Simulation summary

We ran r2SCAN on ordered In0.6Ga0.4N [I-4m2] and found that its transverse speed of sound in a polycrystal is 3.286 km/s and its elastic Debye temperature is 455.3 K.
When Cs2PtAs2 [Cmcm] is calculated with r2SCAN, the formation energy is -0.66 eV per atom.
When Ba2CoPO6 [Fm-3m] (same cell size and shape as Sr2CoPO6) is calculated with r2SCAN (remark: doubtful: the run may have ended in a false, metastable or unconverged electronic or spin state), the calculated band gap is 0.00 eV.
When U3Ru2NiAl3 [P-62m] is calculated with PBEsol (remark: without LO-TO splitting), the highest zone-center phonon is 376 cm⁻¹.
We ran BEEF-vdW on Co2PtNi4 [Imm2] and found that its density of states within about 0.2 eV of the Fermi level is 1.156 states/eV per atom, its spin polarisation near the Fermi level is -73.23 % and its largest spin moment on one atom is 1.771 μB.
We ran PBEsol on Ni3AuCu2Sn2 [Amm2] and found that its density of states within about 0.2 eV of the Fermi level is 0.554 states/eV per atom.
When Sc2NbVO8 [I-4m2] (same cell size and shape as Y2NbVO8) is calculated with HSE06, the mean distance to the nearest neighbour is 1.868 Å and the mean distance from the Sc site to its 8 nearest neighbours is 2.380 Å.
We ran SevenNet-0 (machine-learned potential) on W2B3 [Imm2] and found that its bulk modulus is 275 GPa.
When LaZnGeI [R-3m] is calculated with r²SCAN+D3(BJ), the hole mass (harmonic mean over directions) is 0.467 m_e.
When CaLaIrZn [Amm2] (-2.25% uniaxial strain along [001]) is calculated with LDA, the density of states within about 0.2 eV of the Fermi level is 0.677 states/eV per atom and the mean Fermi velocity is 3.540 10⁵ m/s.
We ran EAM (force field) on Fe2Pt3Ni2 [I4mm] (remark: doubtful: it relaxed to a cell whose proportions differ from the given one's by over 8%) and found that its bulk modulus is 181 GPa.
We ran r2SCAN on Rb2PbSn2Se4 [C2/m] and found that its formation energy is -0.85 eV per atom.
When SiSn [P-3m1] (-1% uniaxial strain along [11-20]) is calculated with r2SCAN, the volume is 27.0 Å³ per atom.
We ran optPBE-vdW on Cu4Rh [I4/m] and found that its formation energy is 0.02 eV per atom.
When Ta2Ir5Co [Amm2] (biaxially strained by +1% in the (001) plane) is calculated with PET-OMat-S (machine-learned potential), the volume is 14.9 Å³ per atom.
We ran PET-MAD-S 1.6 (machine-learned potential) on YZn2Al [P63/mmc] and found that its elastic constant C44 is 51.78 GPa, its Poisson's ratio (Hill average) is 0.253, its longitudinal speed of sound in a polycrystal is 4.864 km/s, its transverse speed of sound in a polycrystal is 2.798 km/s and its elastic Debye temperature is 346.3 K.
When Nb2Co3 [I4/mmm] (same cell size and shape as Nb2Ru3) is calculated with r2SCAN, the mean distance to the nearest neighbour is 2.707 Å and the mean distance from the Co site to its 14 nearest neighbours is 2.904 Å.
When Ba3SiO [Pm-3m] is calculated with r2SCAN, the lattice constant a is 5.362 Å, the density is 4.914 g/cm³ and the mean distance to the nearest neighbour is 2.903 Å.
We ran WC on BaLaAgS3 [Cmcm] (remark: doubtful: it includes the strain energy of another functional's geometry) and found that its formation energy is -1.72 eV per atom.
We ran r2SCAN on Ga4In3P5As2 [R3m] ((0001)-plane biaxial strain: +3%, cell clamped out of plane) and found that its energy relative to the unstrained cell is 21.79 meV/atom and its mean in-plane stress, positive in tension is 4.667 GPa.
We ran HSE06 on Na2ZnSiSe4 [I-4] (P = 4 GPa) and found that its calculated smallest direct gap is 3.318 eV and its hole mass (harmonic mean over directions) is 0.495 m_e.
We ran PBEsol on V2FeCo3 [C2] (biaxially strained by +4.5% in the (001) plane) and found that its longest distance from Co to its first shell of neighbours is 2.729 Å and its strain normal to the (001) plane is -3.171 %.
We ran MACE-MPA-0 (machine-learned potential) on CaCoNiPb2 [P4_2/mmc] (remark: without LO-TO splitting) and found that its highest zone-center phonon is 186 cm⁻¹.
When Ba2BiBr [R-3m] (biaxially strained by -1% in the (0001) plane) is calculated with HSE06, the calculated smallest direct gap is 1.537 eV, the energy relative to the unstrained cell is 0.748 meV/atom and the mean in-plane stress, positive in tension is -0.426 GPa.
Experiment gives LaZrNO2 (Pnma) a band gap of 2.8 eV. When LaZrNO2 [I212121] is calculated with rev-vdW-DF2, the calculated band gap is 2.17 eV.
When PbCd2ZnSe4 [Cm] (biaxially strained by +0.8% in the (010) plane) is calculated with r2SCAN, the calculated band gap is 0.56 eV.
When Rb3SbBr6 [Fm-3m] is calculated with HSE06@PBE, the calculated smallest direct gap is 3.593 eV.
When ReAu3Cu [C2/c] (biaxially strained by -3% in the (100) plane) is calculated with HSE12s (remark: doubtful: the cells may differ in a second way, such as a distortion that only some of them made, so their differences needn't come from the stated change), the density of states within about 0.2 eV of the Fermi level is 0.278 states/eV per atom, the spin polarisation near the Fermi level is 11.65 % and the largest spin moment on one atom is 2.354 μB.
When CoPt7 [I4/mmm] (biaxially strained by -0.8% in the (001) plane) is calculated with r2SCAN, the density of states within about 0.2 eV of the Fermi level is 0.999 states/eV per atom, the spin polarisation near the Fermi level is -5.93 % and the largest spin moment on one atom is 2.251 μB.
When Fe2NiB [I-4] (+1.5% uniaxial strain along [100]) is calculated with PBEsol, the volume is 9.2 Å³ per atom.
We ran PBEsol on Cs5AuCl4 [C2/m] and found that its volume is 41.8 Å³ per atom.
We ran PBEsol on Hf2CS MAX phase [P6_3/mmc] and found that its formation energy is -1.47 eV per atom.